{"compound": "AgMg2Ga", "space_group": "R3m", "method": "LDA", "remark": "doubtful", "D(E) averaged from about 0.2 eV below to about 0.2 eV above E_F [states/eV per atom]": 0.320}
{"compound": "Ti2WCu", "space_group": "P4/mmm", "method": "HSE06", "remark": "doubtful: it includes the strain energy of another functional's geometry", "formation energy [eV/atom]": 0.0}
{"compound": "AlIn₂P₂As", "space_group": "#156", "system": "ε_biax = -1.5% in the (0001) plane", "method": "PET-MAD-S 1.6 (machine-learned potential)", "lattice thermal conductivity (κ_xx + κ_yy + κ_zz)/3 at 300 K [W/m·K]": 33.24, "lattice contribution to the thermal conductivity normal to the c axis at 300 K [W/m·K]": 36.25, "phonon thermal conductivity along the c-axis at 300 K [W/m·K]": 27.22, "orientation-averaged phonon thermal conductivity at 300 K for isotopically pure material [W/m·K]": 33.33}
{"compound": "SnOs₂Ti", "space_group": "#225", "system": "using the TiOs₂Ge cell parameters", "method": "PBEsol", "D(E) averaged from about 0.2 eV below to about 0.2 eV above E_F [states/eV per atom]": 0.071}
{"compound": "antiperovskite InSc₃N", "system": "-3% strain applied along the [111] axis", "method": "HSE06", "remark": "without LO-TO splitting", "highest-frequency Γ mode without LO–TO splitting [cm^-1]": 496}
{"compound": "Ga₄AsP₂Sb", "space_group": "#82", "method": "SCAN", "harmonic average of the effective mass of holes over crystal directions [m_e]": 0.179}
{"compound": "Al2PSb", "space_group": "P-4m2", "system": "+2% biaxial strain in the (110) plane", "method": "HSE06", "calculated energy gap [eV]": 1.1}
{"compound": "Zr3S3Se2Te", "space_group": "Cm", "system": "+0.75% biaxial strain in the (001) plane", "method": "r2SCAN+D3(BJ)-ATM", "E(ε) − E(0) [meV/atom]": 1.147, "avg. in-plane stress (+ = tension) [GPa]": 0.993}
{"compound": "Ca2AuBi", "space_group": "Fm-3m", "system": "-0.75% biaxial strain in the (001) plane", "method": "PBEsol", "remark": "without LO-TO splitting", "highest-frequency Γ mode without LO–TO splitting [cm^-1]": 179}
{"compound": "CdAlAsS", "space_group": "R3m", "method": "PBEsol", "conduction-band effective mass [m_e]": 0.12}
{"compound": "ZnMgSSe", "space_group": "#186", "system": "under 4 GPa pressure", "method": "PBEsol", "remark": "doubtful: the pseudopotential, basis or grid may have caused an error", "lowest optical-branch frequency at the BZ center (negative for an imaginary mode) [cm^-1]": 27.41}
{"compound": "Cu₂Sc₂Ba₃O₅Se₂", "space_group": "#139", "method": "PBEsol", "ε_s": 23}
{"compound": "Mo₂V₃", "space_group": "#166", "system": "-1.5% strain applied along the [0001] axis", "method": "HSE06", "remark": "without LO-TO splitting", "highest-frequency Γ mode without LO–TO splitting [cm^-1]": 286}
{"compound": "WTi₃", "space_group": "#63", "method": "PBEsol", "average volume per atom [Å3/atom]": 16}
{"compound": "SnAgNi₂", "space_group": "#194", "method": "PBEsol", "formation energy [eV/atom]": 0.0}
{"compound": "PoCl", "space_group": "#12", "method": "rVV10", "remark": "without LO-TO splitting", "highest-frequency Γ mode without LO–TO splitting [cm^-1]": 214}
{"compound": "RuTa₂Ti₂", "space_group": "#139", "method": "r²SCAN", "density [g cm⁻³]": 11.34, "mean distance to the closest neighbouring atom [Å]": 2.739, "unit cell dimension a [Å]": 3.115, "c-axis lattice parameter [Å]": 16.86, "mean Ta-site bond distance (CN = 14) [Å]": 3.013}
{"compound": "rock-salt tin monotelluride", "system": "+3% strain applied along the [110] axis", "method": "HISS+SOC", "calculated energy gap [eV]": 0.0, "lab value": "unstrained SnTe (rock-salt, Fm-3m): band gap 0.3 eV (0 K, direct)"}
{"compound": "Fe₂PbS₄", "space_group": "#87", "method": "PBEsol", "remark": "doubtful: the gap is so narrow that the bands may be inverted", "conduction-band effective mass [m_e]": 1.52}
{"compound": "CaF2-type nickel disilicide", "method": "GFN1-xTB (tight binding)", "average volume per atom [Å3/atom]": 15, "lab value": "volume 13.17 Å³/atom (diffraction)"}
{"compound": "ZnCuNiZr", "space_group": "#216", "method": "PET-OMat-S (machine-learned potential)", "average volume per atom [Å3/atom]": 15}
{"compound": "Mo2GeSi3", "space_group": "P4mm", "method": "HSE06", "θ_D from elastic constants [K]": 716.6}
{"compound": "CdZn2Se3", "space_group": "P31m", "method": "PET-OMat-S (machine-learned potential)", "average volume per atom [Å3/atom]": 26}
{"compound": "gamma titanium monoaluminide", "method": "PBEsol", "average volume per atom [Å3/atom]": 16}